First-principles data

formula; symmetry; functional; atomic volume [Å3/atom]; expt.
Sr-Ag-Sn compound Sr₂AgSn; P4/mmm, #123; r²SCAN; 31.2; -
CaNbB₄ (calcium niobium boride); P6/mmm, #191; r²SCAN; 10.4; -
Sr₂Ir₃PtSb₄ (strontium iridium platinum antimonide); P4̄m2, #115; r²SCAN; 22.5; -
Y-Cu-Au compound Y₅Cu₄Au; P4/mmm, #123; r²SCAN; 21.3; -
La-Mg-Ga compound La₂MgGa; Cmcm, #63; r²SCAN; 27.9; -
N₃OSn₄Ti₈; P3̄m1, #164; r²SCAN; 14.5; -
YbCo₃P₂ (ytterbium cobalt phosphide); Pmmn, #59; r²SCAN; 12.7; -
Li₄CuI₅ (lithium copper iodide); R3m, #160; r2SCAN+rVV10; 30.6; -
AsFHfO₄; C2/m, #12; r²SCAN; 12.8; -
GaGd₄S₉Sb; Aea2, #41; r²SCAN; 22.5; volume = 22.16 Å³/atom (293 K, diffraction)
C8H4K2O4; P21/c; r2SCAN+rVV10; 11.7; volume = 12.28 Å³/atom (293 K, diffraction)
Tl2Pb3CeSe6; C2/m; r2SCAN+rVV10; 29.6; -
Sc₆NiGe₂ (scandium nickel germanide); P6̄2m, #189; r²SCAN; 20.1; -
Ra₂YNbO₆ (radium yttrium niobium oxide); Fm3̄m, #225; r²SCAN; 15.6; -
Rb₂KVF₆ (rubidium potassium vanadium fluoride); P1̄, #2; r2SCAN+U; 17.4; Rb2KVF6 (Fm-3m): volume = 17.36 Å³/atom (diffraction)
Sc-Ir-Ga compound Sc₂Ir₂Ga; Immm, #71; r²SCAN; 17.7; -
B2 LaTl; -; r²SCAN; 31.5; volume = 30.49 Å³/atom (diffraction)
Co₆O₂₄P₇; P2₁/m, #11; r2SCAN+U; 11.5; -
NaCu₆InO₈ (sodium copper indium oxide); Pm3̄, #200; r2SCAN+U; 10.5; -
Ba-In-Al compound Ba₃In₂Al₃; P6₃/mmc, #194; r²SCAN; 30.9; -
NpVF₆ (neptunium vanadium fluoride); Fm3̄m, #225; r2SCAN+U; 19.0; -
Ag₃Mn₄ZrO₁₂ (silver manganese zirconium oxide); Im3̄, #204; r2SCAN+U; 10.3; -
V₂Ni₉As (vanadium nickel arsenide); P4/mmm, #123; r²SCAN; 11.0; -
AuCr₄S₈ (gold chromium sulfide); F4̄3m, #216; r²SCAN; 18.7; -
C17H19Co; P21; r2SCAN+rVV10; 8.7; -
Zr2Zn15Al2; R-3m; r²SCAN; 14.9; -
AsSn₃Te₄Y₈; R3̄m, #166; r2SCAN+rVV10; 29.1; -
Ag₃Pb₄F₁₂ (silver lead fluoride); Im3̄, #204; r²SCAN; 19.3; -
half-Heusler HoPtSb; -; r²SCAN; 23.4; -
Cs₄ThSe₄ (cesium thorium selenide); C2/m, #12; r2SCAN+rVV10; 38.7; -
C₁₂H₁₄N₂O₈S₂; P2₁/c, #14; r2SCAN+rVV10; 9.4; -
Nb-V-Mo compound NbV₃Mo₄; P4/mmm, #123; r²SCAN; 14.9; -